Calculated properties

- nitratine (NaNO3) (R-3c): GGA-PBE calculated Eg^dir 3.295 eV
- Sc4AlGaN6 (C2/m): PBEsol0 calculated Eg^dir 3.367 eV
- trigonal PbMg2Se3 (P-3m1): HSE calculated Eg^dir 1.906 eV
- trigonal ScGe2SbTe5 (P3m1): GLLB-SC calculated Eg^dir 0.712 eV
- Cd4ZnTe5 (Imm2): HSE06@PBE calculated Eg^dir 1.325 eV; vs experimental value: Cd0.8Zn0.2Te (alloy, F-43m): optical gap 1.57 eV (300 K, transmission cut-on energy, optical transmission)
- tetragonal ordered Zr0.5Ti0.5O2 (P4/nbm): GGA-PBE calculated Eg^dir 2.926 eV; vs experimental value: Zr0.5Ti0.5O2 (alloy, Pbcn): band gap 3.65 eV (diffuse reflectance at room temperature)
- monoclinic Sn4SSeTe2 (Pm): HSE calculated Eg^dir 1.273 eV
- trigonal GeHf3O8 (P312): r²SCAN calculated Eg^dir 5.141 eV
- WTe2 (tungsten ditelluride), nanosheet: HSE06@PBE (remark: doubtful: the step to a band edge, which was taken from another method's bands, may not hold here) calculated Eg^dir 1.603 eV
- trigonal Pb2Bi2Se5 (P-3m1): r2SCAN+rVV10 calculated Eg^dir 0.632 eV
- trigonal MgZnAsF (P3m1), pressurized to 6 GPa: HSEsol calculated Eg^dir 2.143 eV
- rock-salt calcium selenide: GW (G0W0@PBE) calculated Eg^dir 4.417 eV; vs experimental value: smallest direct gap 4.9 eV
- antiferrodistortive strontium titanate, -3% (001) biaxial strain, out-of-plane dimension fixed: GLLB-SC calculated Eg^dir 4.229 eV; vs experimental value: unstrained SrTiO3 (perovskite, I4/mcm): band gap 3.26 eV (single crystal, 3 K, optical absorption)
- wurtzite magnesium oxide, +1% equibiaxial strain in (11-20): GW (G0W0@PBE) calculated Eg^dir 5.645 eV; vs experimental value: unstrained MgO (magnesia, Fm-3m): band gap 7.8 eV
- wurtzite magnesium sulfide (P6_3mc), wurtzite-type initial configuration: HSE calculated Eg^dir 4.545 eV
- orthorhombic PbMg2SeTe2 (Imm2), [010] axis strained uniaxially by -1%: r²SCAN calculated Eg^dir 1.956 eV